## Se2Te2VW (P3m1)
rVV10 results
near-Fermi-level density of states (DOS, window half-width ≈ 0.2 eV): 0.245 states/eV per atom
spin polarization near EF: -45.37 %
VRH shear modulus G: 25.76 GPa
aggregate Young's modulus Y (VRH): 64.30 GPa
elastic constant C11: 126.4 GPa
elastic constant C12: 33.92 GPa

## Al2GaN3 (Imm2)
r²SCAN+D3(BJ) results
computed Eg (direct): 3.907 eV
measured: Al2GaN3 (alloy, P63mc): band gap = 4.87 eV (film, optical transmittance and reflectance)